Calculated properties

KCu3O2 (R-3m), on the lattice of AgCu3O2
functional: DFT-HSE06
theoretical Eg^dir: 3.782 eV

Si3P4 (P63/m), 3 GPa
functional: optB88-vdW
volume: 22 Å³/atom

BaO (P4/nmm)
functional: DFT (LDA)
remark: doubtful
reciprocal of the direction-averaged inverse hole effective mass: 1.536 m₀

SnCe2O6 (P-3m1)
functional: BLYP+U
remark: without LO-TO splitting
highest phonon wavenumber at q = 0 (without LO–TO splitting): 489 cm^-1

NbInP2I2 (P2/m), 3 GPa
functional: optB88-vdW
theoretical bandgap energy: 0.0 eV

cubic Rh2CuO4, under biaxial strain of -0.5% in the (001) plane
functional: MACE-MPA-0 (machine-learned potential)
ΔE vs. the undeformed cell: 0.143 meV per atom
average of the two in-plane principal stresses (tension taken as positive): -0.387 GPa

ordered Si0.5Ge0.5 (Pmma), under biaxial strain of -1.2% in the (100) plane
functional: Tersoff (force field)
ΔE vs. the undeformed cell: 3.643 meV per atom
average of the two in-plane principal stresses (tension taken as positive): -2.329 GPa

ordered Si0.375Ge0.625 (P3m1)
functional: DFT-PBEsol
enthalpy of formation: 0.0 eV per atom

ErCsSe4 (P4/nbm), under uniaxial strain of +1.6% in the [001] direction, other dimensions fixed
functional: DFT-PBEsol
remark: not the ground state
theoretical bandgap energy: 0.0 eV

YScInN3 (C2/m), at 12 GPa
functional: GLLB-SC
reciprocal of the direction-averaged inverse hole effective mass: 0.643 m₀

HfSiC2 (P3m1), -1% uniaxial strain along [0001]
functional: DFT-PBEsol
lattice parameter a: 3.366 Å
lattice constant c: 5.265 Å
density: 7.413 g/cm³
average nearest-neighbor distance ⟨dNN⟩: 1.942 Å
shortest Hf–X distance (X in the first shell): 2.068 Å
first-shell Hf bond distance (max.): 2.219 Å

Mn2CaSr2O7 (Cmcm)
functional: PBE+U
volume: 12 Å³/atom

Al3Ga2P2As3 (Imm2)
functional: PET-MAD-S 1.6 (machine-learned potential)
volume: 22 Å³/atom

ideal beta-cristobalite SiO2, under biaxial strain of +1% in the (111) plane
functional: GW (G0W0@PBE)
theoretical Eg^dir: 8.428 eV
experimental value: unstrained SiO2 (P42/mnm): optical gap = 8.75 eV (single crystal, 290 K, optical absorption threshold)

In4TeSe2S (Fmm2), under biaxial strain of -3% in the (001) plane
functional: DFT-HSE06
theoretical Eg^dir: 0.201 eV

Al2AsSb (R3m), +3.6% shear strain between [0001] and [1-100]
functional: DFT-PBEsol
ΔE vs. the undeformed cell: 2.973 meV per atom
shear stress component: 1.005 GPa

Cd3Hg2S2Se3 (R3m)
functional: Stillinger-Weber (force field)
G_VRH: 28.48 GPa
E_Hill: 73.30 GPa
c11: 98.75 GPa
c12: 38.12 GPa
c13: 35.20 GPa
c33: 101.8 GPa

SnCdO2 (P4mm)
functional: rVV10
effective mass of electrons: 0.41 m₀

ordered AlTe0.5Se0.5, ultrathin sheet, +2% in-plane biaxial strain
functional: DFT-PBEsol
remark: doubtful
ionization potential: 5.5 eV

FeMnAs (P-62m)
functional: PET-OMat-S (machine-learned potential)
volume: 13 Å³/atom
experimental value: volume = 13.38 Å³/atom (diffraction)

NbFeS4 (P-6m2), ferromagnetic
functional: r2SCAN+rVV10
remark: doubtful: it includes the strain energy of another functional's geometry
enthalpy of formation: -0.8 eV per atom

K2CdSe2O6 (R-3m), -1% biaxial strain in the (0001) plane
functional: DFT-PBEsol
volume: 16 Å³/atom
experimental value: unstrained K2CdSe2O6 (R-3m): volume = 16.14 Å³/atom (298 K, diffraction)

calcite-type AlBO3
functional: DFT-PBEsol
ε(0): 8

AlB4Sb5 (R3m)
functional: PET-MAD-S 1.6 (machine-learned potential)
bulk modulus: 85 GPa